First-principles data

GaInPSb [R3m], +2.25% uniaxial strain along [0001] / PBEsol / mean density of states in a window of roughly ±0.2 eV centred on E_F: 0.177 states/eV per atom / average Fermi velocity: 4.030 10⁵ m/s / energy relative to the unstrained structure: 3.675 meV atom⁻¹ / longitudinal stress in uniaxial tension (+) or compression (−): 1.955 GPa
La-Fe-Pb compound LaFe3Pb2 [P6/mmm], at 3 GPa / PBEsol / mean density of states in a window of roughly ±0.2 eV centred on E_F: 0.988 states/eV per atom / degree of spin polarisation around E_F: -17.26 % / largest single-site spin moment (m_max): 2.283 Bohr magnetons
Y-Pb compound YPb3 [Pm-3m] / PW91 / mean density of states in a window of roughly ±0.2 eV centred on E_F: 0.616 states/eV per atom / G_VRH: 9.30 GPa / Young's modulus (Voigt–Reuss–Hill average): 26.29 GPa / second-order elastic constant C11: 54.59 GPa / second-order elastic constant C12: 48.07 GPa / second-order elastic constant C44: 18.14 GPa
VSi3C4 [P3m1], on the lattice of NbSi3C4 / rev-vdW-DF2 / mean density of states in a window of roughly ±0.2 eV centred on E_F: 0.275 states/eV per atom / degree of spin polarisation around E_F: -20.29 % / largest single-site spin moment (m_max): 0.571 Bohr magnetons
L10 PtZn [P4/mmm], -3.6% biaxial strain in the (001) plane, other dimensions held / PBEsol / mean density of states in a window of roughly ±0.2 eV centred on E_F: 0.210 states/eV per atom / average Fermi velocity: 12.12 10⁵ m/s / energy relative to the unstrained structure: 56.62 meV atom⁻¹ / average of the two in-plane principal stresses (tension taken as positive): -19.85 GPa
tantalum tungsten molybdenum silicide TaWMoSi6 [Cm], +4.5% shear strain between [100] and [010] / PBE / mean density of states in a window of roughly ±0.2 eV centred on E_F: 0.252 states/eV per atom
GaAlNBi [Pmm2] / PBEsol / mean density of states in a window of roughly ±0.2 eV centred on E_F: 0.338 states/eV per atom / average Fermi velocity: 7.388 10⁵ m/s
tantalum tungsten nitride Ta4WN5 [P-6m2] / PBEsol / mean density of states in a window of roughly ±0.2 eV centred on E_F: 0.234 states/eV per atom
RuNi [P3m1] / PBE / mean density of states in a window of roughly ±0.2 eV centred on E_F: 1.294 states/eV per atom
Sr2TiNbO6 [P4/mmm], -2% biaxial strain in the (001) plane / r2SCAN+rVV10 (remark: doubtful: the k-mesh, or the interpolation on it, may be too coarse) / mean density of states in a window of roughly ±0.2 eV centred on E_F: 0.195 states/eV per atom
1T-TiSe2 / PBE+D3(BJ) / mean density of states in a window of roughly ±0.2 eV centred on E_F: 0.315 states/eV per atom / average Fermi velocity: 4.197 10⁵ m/s / G_VRH: 31.18 GPa / Young's modulus (Voigt–Reuss–Hill average): 75.79 GPa / second-order elastic constant C11: 117.6 GPa / second-order elastic constant C12: 25.62 GPa; vs experiment: C11 120 GPa, C12 42 GPa
Co-Ru-Ni compound CoRu2Ni [P-6m2], on the lattice of MoRu2Ni / PBE / mean density of states in a window of roughly ±0.2 eV centred on E_F: 1.263 states/eV per atom / average Fermi velocity: 2.957 10⁵ m/s / degree of spin polarisation around E_F: 14.92 % / largest single-site spin moment (m_max): 1.372 Bohr magnetons / ħω_p (directional average): 5.481 eV / ab-plane unscreened plasma frequency: 6.168 eV